DFT results

| Compound | Space group | System | Method | Remark | Result | lab value |
|---|---|---|---|---|---|---|
| Pd2BiTe3 | P-3m1 | - | DFT (r2SCAN) | - | N(E) within ~0.4 eV of EF 0.479 states/eV per atom; GH 20.55 GPa; VRH Young's modulus 54.76 GPa; elastic modulus C11 87.50 GPa; elastic modulus C12 43.46 GPa; elastic modulus C13 42.76 GPa | - |
| CaF2 | Fm-3m, no. 225 | [111] axis strained uniaxially by +1% | DD-r2SCANH | - | calculated minimum direct band gap 12.94 eV | unstrained CaF2 (Fm-3m): smallest direct gap 12.1 eV (far-UV reflectance) |
| ordered Hg0.25Zn0.75Se0.75Te0.25 | R3m, no. 160 | - | DFT (PBEsol) | - | GH 22.36 GPa; VRH Young's modulus 59.25 GPa; elastic modulus C11 89.20 GPa; elastic modulus C12 39.70 GPa; elastic modulus C13 36.59 GPa; elastic modulus C33 104.0 GPa | - |
| MnGe | P6/mmm, no. 191 | spin-paired calculation | WC | - | N(E) within ~0.4 eV of EF 1.495 states/eV per atom | - |
| VTiMoS6 | P3m1 | on the lattice of WTiMoS6 | MS0 | - | magnetization M 0.11 μ_B/atom | - |
| TiPt2SSe5 | P3m1, no. 156 | - | SCAN+rVV10 | - | N(E) within ~0.2 eV of EF 0.126 states/eV per atom | - |
| STe2 | Fmm2, no. 42 | - | PBEsol+D3(BJ) | doubtful | N(E) within ~0.4 eV of EF 0.367 states/eV per atom | - |
| SrCaTiO4 | Cmcm, no. 63 | - | DFT (PBEsol) | - | bulk elastic modulus 145 GPa | - |
| L10 FePt | - | at 8 GPa | DFT (PBEsol) | - | volume change -3.090 % | - |
| Mg2ScNi9 | R-3m, no. 166 | (0001) biaxial strain, ε = +1% | DFT (r2SCAN) | - | mean atomic volume 12.8 Å^3/atom | - |
| Ca4AsS2Cl | I4/mmm, no. 139 | - | PET-OMAD-S (machine-learned potential) | - | bulk elastic modulus 51 GPa | - |
| MgTiTe2 | P6_3/mmc, no. 194 | - | PET-OMat-S (machine-learned potential) | - | formation energy -0.65 eV per atom | - |
| La2Mg5Zn3 | C2 | - | v2-sregTM | - | N(E) within ~0.2 eV of EF 0.789 states/eV per atom | - |
| Fe4PtPd | F-43m, no. 216 | - | PBEsol+DMFT | - | highest long-lived on-site d-electron moment in the paramagnetic (PM) phase 2.002 μB; max. d-shell μ_inst 2.456 μB | - |
| CaLa3Pt2Si2 | P-1, no. 2 | - | PET-MAD-S 1.6 (machine-learned potential) | - | formation energy -0.99 eV per atom | - |
| FeO | I4/mmm, no. 139 | - | DFT (r2SCAN) | not the ground state | bulk elastic modulus 188 GPa | FeO (NaCl type, Fm-3m): bulk modulus 153 GPa |
| Ba5Mg | Cmmm | - | hybrid DFT (HSE06) | - | calculated bandgap 0.00 eV | - |
| InGa4AlSb6 | Pmm2, no. 25 | - | HSEsol | - | calculated bandgap 0.72 eV | - |
| Al2P4N3As3 | Amm2, no. 38 | - | r2SCAN+D3(BJ) | - | formation energy 0.10 eV per atom | - |
| RuO2 | C2/m, no. 12 | (001) biaxial strain, ε = +0.5% | WC | - | N(E) within ~0.2 eV of EF 0.553 states/eV per atom | - |
| Ge2SnTe4 | C2/m, no. 12 | - | PET-MAD-S 1.6 (machine-learned potential) | - | lowest q = 0 optical phonon frequency ν_opt (minus sign if imaginary) 37.67 cm^-1 | - |
| TeSe3O | P1, no. 1 | [010] axis strained uniaxially by +1.5% | PET-OMAD-S (machine-learned potential) | - | ΔE vs. the undeformed cell 0.438 meV/atom; uniaxial stress (+ tensile, − compressive) 0.392 GPa | - |
| Mo3Nb | Cmcm | - | DFT (r2SCAN) | - | volumetric mass density 9.771 g cm⁻³; average nearest-neighbor distance 2.748 Å; a-axis lattice constant 6.377 Å; b-axis lattice constant 8.996 Å; cell parameter along the c axis 4.512 Å; mean bond length between the Mo site and its 8 nearest neighbours 2.758 Å | - |
| CsScTe2 | P63/mmc | on the lattice of RbScTe2 | DFT (PBEsol) | - | average nearest-neighbor distance 3.083 Å; mean bond length between the Cs site and its 6 nearest neighbours 3.596 Å | - |
| ZnInGaSe3Te | P1, no. 1 | ordered P1 structure with 100% unlike-atom pairs | hybrid DFT (HSE06) | - | calculated bandgap 1.96 eV | - |
| LaZrSbO6 | P312, no. 149 | - | DFT (PBEsol) | - | lowest q = 0 optical phonon frequency ν_opt (minus sign if imaginary) 90.15 cm^-1 | - |
| orthorhombic BeSiN2 | Pna2_1, no. 33 | (010) biaxial strain, ε = -1% | PET-MAD-S 1.6 (machine-learned potential) | - | mean atomic volume 8.2 Å^3/atom | unstrained BeSiN2 (Pna21): volume 8.36 Å³/atom (diffraction) |
| Ag5In2 | P-1 | - | DFT (r2SCAN) | - | mean atomic volume 18.7 Å^3/atom | - |
| HfV3Pb2C2 | P3m1, no. 156 | - | BLYP | - | calculated bandgap 0.00 eV | - |
| TiPt | R-3m | - | SevenNet-l3i5 (machine-learned potential) | - | relative energy vs. the Pmma polymorph 292.2 meV/atom | - |
| Ta2PdNiSi4 | Pm, no. 6 | - | hybrid DFT (HSE06) | - | calculated bandgap 0.00 eV | - |
| CuSn | P6/mmm, no. 191 | - | MACE-MPA-0 (machine-learned potential) | - | formation energy 0.05 eV per atom | - |